Sr2CoTeO6 (P21/c) / r²SCAN+U / largest local spin moment inside an integration sphere: 2.61 μ_B / min E(other magnetic orders) − min E(altermagnetic orders): -1.1 meV per magnetic atom; vs experimental value: ordered moment 2.15 μB (for Co, 2.9 K, neutron powder diffraction)